{"formula": "Ti2NbCN2(001)", "sg": "#71", "case": "slab thickness = 4.6 Å", "xc": "GGA-PBEsol", "theoretical energy gap [eV]": 0.0}
{"formula": "tetragonal Cu2S(001)", "case": "slab thickness = 7.8 Å", "xc": "HSE", "theoretical energy gap [eV]": 2.1, "experiment": "bulk Cu2S (P21/c): band gap 1.2 eV (indirect)"}
{"formula": "hexagonal MoP(11-20)", "case": "slab thickness = 6.5 Å", "xc": "rev-vdW-DF2", "theoretical energy gap [eV]": 0.0, "experiment": "bulk MoP (P-6m2): band gap 0 eV (a metal, no gap)"}
{"formula": "Al", "case": "(111)-oriented slab, ~12 Å thick, outermost Al replaced by Cu", "xc": "GGA-PBE", "theoretical energy gap [eV]": 0.0}
{"formula": "Ga3Al2InN6", "sg": "P31m", "xc": "r2SCAN+rVV10", "theoretical energy gap [eV]": 2.6}
{"formula": "ordered Sn0.5Ge0.5O2(100)", "sg": "#113", "case": "slab thickness = 6.9 Å", "xc": "optB88-vdW", "theoretical energy gap [eV]": 1.7}
{"formula": "Ni2Al5", "sg": "R-3m", "case": "(11-20) surface, 4.3 Å film", "xc": "r²SCAN", "theoretical energy gap [eV]": 0.0}
{"formula": "Na3LiCr2O8", "sg": "#38", "xc": "PBE0", "theoretical energy gap [eV]": 4.9}
{"formula": "ZrGeSi4N8", "sg": "#1", "xc": "GFN1-xTB (tight binding)", "theoretical energy gap [eV]": 2.0}
{"formula": "GaAlO3", "sg": "R32", "xc": "AM05", "theoretical energy gap [eV]": 4.2, "experiment": "GaAlO3 (alloy, R-3c): band gap 6.45 eV (film, XPS energy-loss onset)"}
{"formula": "ZrTe2", "sg": "#164", "case": "two-dimensional crystal, 2-layer", "xc": "r²SCAN", "theoretical energy gap [eV]": 0.0}
{"formula": "TiCrC2", "sg": "R-3m", "case": "(10-10) surface, 3.4 Å film", "xc": "GGA-PBE", "remark": "doubtful", "theoretical energy gap [eV]": 0.0}
{"formula": "CoAl", "sg": "#12", "xc": "GGA-PBE", "theoretical energy gap [eV]": 0.0, "experiment": "CoAl (Pm-3m): band gap 0 eV (metallic, no gap)"}
{"formula": "Li3AgCl3Br(100)", "sg": "#107", "case": "slab thickness = 5.2 Å", "xc": "HSE03", "theoretical energy gap [eV]": 4.5}
{"formula": "CsI3(001)", "sg": "#62", "case": "slab thickness = 15.1 Å", "xc": "HSE06@PBE", "theoretical energy gap [eV]": 2.8, "experiment": "bulk CsI3 (Pnma): band gap 1.79 eV (single crystal)"}
{"formula": "rock salt AlN(001)", "case": "slab thickness = 6.1 Å", "xc": "HSE06@PBE", "theoretical energy gap [eV]": 4.3, "experiment": "bulk AlN (hexagonal): band gap 6.2 eV (300 K, direct)"}
{"formula": "1T-HfSe2", "sg": "P-3m1", "case": "sheet, 2 layers", "xc": "r²SCAN", "theoretical energy gap [eV]": 0.8, "experiment": "bulk HfSe2 (P-3m1): band gap 1.1 eV"}
{"formula": "In2AlP2As", "sg": "#8", "xc": "r²SCAN", "theoretical energy gap [eV]": 1.4}
{"formula": "tetradymite-type Sb2SeTe2", "sg": "R-3m", "xc": "HSE03", "remark": "doubtful: the step to a band edge, which was taken from another method's bands, may not hold here", "theoretical energy gap [eV]": 0.0, "experiment": "band gap 0.34 eV (296 K, optical transmission)"}
{"formula": "Sn3S2Se4", "sg": "#8", "xc": "PBE+D3(BJ)", "theoretical energy gap [eV]": 0.6}
{"formula": "HfZrCl8", "sg": "P2", "xc": "PBE0@PBE", "theoretical energy gap [eV]": 6.0}
{"formula": "corundum-type In2O3", "sg": "R-3c", "case": "(0001) surface, 9.7 Å film", "xc": "HSE06@PBE", "theoretical energy gap [eV]": 2.8, "experiment": "bulk In2O3 (corundum (α), R-3c): optical gap 3.7 eV"}
{"formula": "alpha-quartz SiO2", "sg": "P3121", "xc": "GGA-PBE", "theoretical energy gap [eV]": 5.6, "experiment": "band gap 9.0 eV (quartz, approximate)"}
{"formula": "W3Ta3B2P2", "sg": "Amm2", "xc": "GGA-PBE", "theoretical energy gap [eV]": 0.0}
{"formula": "TiZrO4", "sg": "P21/c", "xc": "GGA-PBEsol", "theoretical energy gap [eV]": 2.2, "experiment": "TiZrO4 (alloy, Pbcn): band gap 3.65 eV (diffuse reflectance at room temperature)"}
{"formula": "Sc2GaN3", "sg": "Immm", "xc": "GGA-PBEsol", "theoretical energy gap [eV]": 0.8}
{"formula": "SnGeSSe", "sg": "#26", "case": "two-dimensional crystal, 1L nanosheet", "xc": "HSE06@PBE", "theoretical energy gap [eV]": 1.6}
{"formula": "BiSbTe3", "sg": "#160", "xc": "RPBE+D3", "theoretical energy gap [eV]": 0.2}
{"formula": "Ba2AgSb", "sg": "#225", "xc": "HSE06@PBE", "theoretical energy gap [eV]": 0.5}
{"formula": "Hf3W3C2N4", "sg": "#150", "xc": "r²SCAN", "theoretical energy gap [eV]": 0.0}
{"formula": "CdZnSSe(11-20)", "sg": "#156", "case": "slab thickness = 6.1 Å", "xc": "GGA-PBE", "theoretical energy gap [eV]": 2.1, "experiment": "Cd0.5Zn0.5S0.5Se0.5 (wurtzite, P63mc): band gap 2.43 eV (film, 300 K, optical transmission)"}
{"formula": "Ge2Sb4SeTe7", "sg": "#8", "case": "two-dimensional crystal, 1L nanosheet", "xc": "r2SCAN+rVV10", "theoretical energy gap [eV]": 0.4}